Within DFT (PBEsol), a sheet of WSSe (+4% uniaxial strain along a shortest lattice vector) is found to have a calculated band gap of 1.6 eV. Within PBE+D3, InAlAsBi in Pmm2 is found to have a V/N of 31 Å³ per atom. Within DFT (PBE), Si$_{2}$GeSn in R3m (-1.5% uniaxial strain along [11-20]) is found to have a cell length a of 4.108 angstrom, a c of 20.38 angstrom, a calculated density of 4.180 g/cc, a ⟨d$_{NN}$⟩ of 2.466 angstrom, a d$_{min}$(Ge–first shell) of 2.413 angstrom and a maximum distance from Ge to its first-shell neighbors of 2.587 angstrom. GeSi4 in R3m (-2% uniaxial strain along [0001]) was studied in DFT (PBE), where its cell length a equals 3.916 angstrom, its c equals 46.80 angstrom, its calculated density equals 2.965 g/cc, its ⟨d$_{NN}$⟩ equals 2.358 angstrom, its d$_{min}$(Ge–first shell) equals 2.395 angstrom and its maximum distance from Ge to its first-shell neighbors equals 2.396 angstrom. Ti$_{5}$CN$_{4}$ in C2/m was studied in DFT (PBEsol), where its density of electronic states g(E) within roughly 0.2 eV on either side of the Fermi level equals 0.349 states/eV per atom. Within DFT (PBE), Pd2GeBi in Cm (-0.5% uniaxial strain along [100]) is found to have a cell length a of 7.018 angstrom, a unit-cell edge length b of 8.529 angstrom, a c of 5.434 angstrom, a calculated density of 10.58 g/cc, a ⟨d$_{NN}$⟩ of 2.714 angstrom and a d$_{min}$(Ge–first shell) of 2.633 angstrom. Within MS2, CuBiBr$_{4}$ in R$\bar{3}$m (remark: doubtful) is found to have an electron effective mass m* of 0.99 m₀. Within DFT (PBEsol), PtNi3Ge4 in P4/mmm (at 5 GPa) is found to have a density of electronic states g(E) within roughly 0.2 eV on either side of the Fermi level of 0.503 states/eV per atom. Within PET-OMAD-S (machine-learned potential), SnGe in P6$_{3}$mc is found to have a V/N of 29 Å³ per atom. Within PW91, SiGe in P3m1 (+1% uniaxial strain along [0001]) is found to have a calculated band gap of 0.4 eV. Experiment gives Si0.5Ge0.5 (alloy, amorphous) an optical gap of 1.45 eV (film, hydrogenated a-Si,Ge:H, about 50 at.% Ge, glow discharge, Tauc plot). KZnP in P6$_{3}$/mmc (+2% biaxial strain in the (0001) plane) was studied in DFT (PBE), where its cell length a equals 4.176 angstrom, its c equals 10.15 angstrom, its calculated density equals 2.935 g/cc, its ⟨d$_{NN}$⟩ equals 2.774 angstrom, its d$_{min}$(K–first shell) equals 3.500 angstrom and its maximum distance from K to its first-shell neighbors equals 3.500 angstrom. As measured, unstrained KZnP (P63/mmc) has a = 4.09, c = 10.14 Å (diffraction). A sheet of VMoSeTe3 was studied in DFT (PBE), where its net magnetic moment μ equals 0.2 Bohr magnetons per atom. ZrTa$_{2}$C$_{3}$ in P2$_{1}$/m (-1% uniaxial strain along [001]) was studied in SevenNet-0 (machine-learned potential), where its E(ε) − E(0) equals 0.941 meV/atom and its axial stress under uniaxial loading (tensile positive) equals -2.537 GPa. Within TPSS, LaLuAl2O6 in Pmma (Pmma order with 33% unlike pairs) is found to have a calculated band gap of 4.4 eV. Within DFT (PBE), TiMo$_{2}$CrB$_{4}$ in Amm2 (+1% biaxial strain in the (100) plane) is found to have a V/N of 10 Å³ per atom. Within rSCAN, CrTi$_{2}$HfN$_{4}$ in Pmmm (remark: doubtful: it includes the strain energy of another functional's geometry) is found to have a ΔH$_{f}$ of -1.7 eV atom⁻¹. FeCoPdNi in Pmmm (-1% uniaxial strain along [100]) was studied in DFT (PBEsol), where its V/N equals 12 Å³ per atom. Within PBE+D3, rhombohedral Sb is found to have a V/N of 31 Å³ per atom. Experiment gives Sb (R-3m) a volume of 29.99 Å³/atom (78 K, diffraction). Bi$_{2}$TeSe in P3m1 (-4.5% uniaxial strain along [1-100], other dimensions held) was studied in PET-MAD-S 1.6+D3(BJ) (machine-learned potential), where its E(ε) − E(0) equals 14.61 meV/atom and its axial stress under uniaxial loading (tensile positive) equals -3.374 GPa. Within PET-OMat-S (machine-learned potential), GdPt$_{5}$ in P6/mmm is found to have a ΔH$_{f}$ of -0.7 eV atom⁻¹. Within PET-OMat-S (machine-learned potential), LaPt$_{2}$GeSi in Pmm2 is found to have a ΔH$_{f}$ of -1.0 eV atom⁻¹. ZrSi3Ge4 in P3m1 was studied in SevenNet-0 (machine-learned potential) (remark: without LO-TO splitting), where its highest optical phonon frequency at Γ equals 373 cm^-1. A two-dimensional structure of Ge$_{4}$P$_{2}$BrCl was studied in DFT (r2SCAN) (remark: doubtful), where its electron affinity (EA) equals 4.2 eV. Within r²SCAN+rVV10, PbSiCSn in R3m is found to have a density of electronic states g(E) within roughly 0.2 eV on either side of the Fermi level of 0.338 states/eV per atom and a mean magnitude of the group velocity on the Fermi surface of 8.548 10⁵ m/s.